Calculations on hexagonal IrRh in P-6m2 with PBEsol yield an atomic volume of 13.8 A^3/atom.

With PET-OMat-S (machine-learned potential), we obtain for tetragonal ordered BeSe0.4Te0.6 in I-4m2 an enthalpy of formation of -0.52 eV/atom.

With LDA, we obtain for ZrNi2Si2 in I4/mmm (+1.2% biaxial strain in the (001) plane) an atomic volume of 13.3 A^3/atom. In experiments on unstrained ZrNi2Si2 (I4/mmm), the volume is 13.61 Å³/atom (diffraction).

Calculations on BaRuFeO6 in P312 with HSE06 (remark: doubtful) yield a calculated band gap Eg of 1.35 eV.

Calculations on CaLi4P2 in R-3m with PBEsol yield a B0 of 47 GPa.

With r2SCAN, we obtain for trigonal BaWF6 in P312 an atomic volume of 19.3 A^3/atom.

Calculations on η-AuSn4 in Ccce (+1.6% uniaxial strain along [001], other dimensions held) with r2SCAN (remark: without LO-TO splitting) yield a highest-frequency Γ mode without LO–TO splitting of 130 cm⁻¹.

Calculations on monoclinic In2Ga2As3P in C2 with PBEsol yield an atomic volume of 24.5 A^3/atom.